First-principles data

| Crystal | Symmetry | Case | Theory | Remark | ω_max(Γ) [cm⁻¹] | experiment |
|---|---|---|---|---|---|---|
| Si3Ge2Sn | I-4m2, tetragonal | - | PBEsol | without LO-TO splitting | 449 | - |
| BaMg2Cu2 | I4/mmm | +1.5% uniaxial strain along [001] | PET-OMat-S (machine-learned potential) | without LO-TO splitting | 231 | - |
| TiHfSb | I4/mmm | - | HSE06 | without LO-TO splitting | 229 | - |
| Ti4HfC4 | I4/m, tetragonal | - | r2SCAN | without LO-TO splitting | 652 | - |
| Ca2RhPdGa | Imm2, orthorhombic | - | MACE-MPA-0 (machine-learned potential) | without LO-TO splitting | 207 | - |
| wurtzite InP | - | uniaxial strain ε = -0.8% along [11-20] | GFN1-xTB (tight binding) | without LO-TO splitting | 338 | unstrained InP (zincblende, F-43m): highest zone-centre phonon 308.2 cm⁻¹ (4.2 K, quoted from earlier work) |
| CrAs2 | P63/mmc, hexagonal | - | HSE12s | without LO-TO splitting | 440 | - |
| TiTaSi | P4/nmm | - | PET-OMAD-S (machine-learned potential) | without LO-TO splitting | 381 | - |
| ordered CaCd0.5Zn0.5Se2 | Amm2, orthorhombic | - | PBEsol | without LO-TO splitting | 235 | - |
| Ga3Al2BAs6 | P3m1, trigonal | +1.6% biaxial strain parallel to (0001) | r2SCAN | without LO-TO splitting | 630 | - |
| ordered PbS0.25Se0.5Te0.25 | P4mm, tetragonal | - | PET-MAD-S 1.6 (machine-learned potential) | without LO-TO splitting | 192 | - |
| Y2CrN | R-3m, rhombohedral | under biaxial strain of +3% in the (0001) plane, other dimensions fixed | PBEsol | without LO-TO splitting | 334 | - |
| AgCuTl2S4 | I-42m, tetragonal | +3.6% biaxial strain parallel to (001) | LDA | without LO-TO splitting | 291 | - |
| Hf2Ti2O | P-3m1, trigonal | - | MACE-MPA-0 (machine-learned potential) | without LO-TO splitting | 327 | - |
| Li2ScBiTe4 | P2/m, monoclinic | - | rev-vdW-DF2 | without LO-TO splitting | 237 | - |
| MnPd2Cu | Fm-3m, cubic | - | HSE06 | without LO-TO splitting | 213 | - |